DFT results

Formula & Symmetry & System & Functional & Remark & Result & experiment \\
\hline
1T-VSe2 & - & biaxially strained by +1.6% in the (0001) plane, cell otherwise fixed & r2SCAN+D3(BJ) & - & magnetic moment 0.36 μB/atom & - \\
tetragonal SrCuO2 & - & +0.8% (001) biaxial strain & HSE06 & without LO-TO splitting & highest zone-center phonon 483 cm-1 & unstrained SrCuO2 (Cmcm): highest zone-centre phonon = 580 cm⁻¹ (single crystal, polarized far-infrared reflectivity fit) \\
Mg2Cd3S3Se2 & R3m, No. 160 & -1.5% (0001) biaxial strain & OFR2 & - & calculated band gap 1.08 eV & - \\
MgPbSnS3 & P3m1 & - & PET-OMat-S (machine-learned potential) & - & bulk modulus 58 GPa & - \\
NaTlBa2Br6 & R3, No. 146 & - & r2SCAN-L & - & volume 39.4 Å³/atom & - \\
PtPdAg4 & Pmmm & - & r2SCAN & without LO-TO splitting & highest zone-center phonon 180 cm-1 & - \\
B6Si & R-3m & - & vdW-DF-C09 & - & volume 9.4 Å³/atom & B6Si (Pm-3m): volume = 10.06 Å³/atom (diffraction) \\
Ti4NiZn & P4/mmm, No. 123 & - & HSEsol & - & volume 14.8 Å³/atom & - \\
Cd5Se4Te & R3m, No. 160 & - & PET-OMat-S (machine-learned potential) & - & lowest optical phonon at the zone centre (negative if imaginary) 22.16 cm⁻¹ & - \\
TaNb2Te6H3 & Cm, No. 8 & - & r2SCAN+D3(BJ) & - & density 7.700 g/cm³; mean distance to the nearest neighbour 2.445 Å; lattice constant a 6.212 Å; lattice constant b 10.76 Å; lattice constant c 7.614 Å; β of the conventional cell 105.8 ° & - \\
HfSnO4 & P-421m, No. 113 & - & r2SCAN & without LO-TO splitting & highest zone-center phonon 782 cm-1 & - \\
Hf2TiO6 & P-3m1, No. 164 & - & r2SCAN+D3(BJ) & without LO-TO splitting & highest zone-center phonon 589 cm-1 & - \\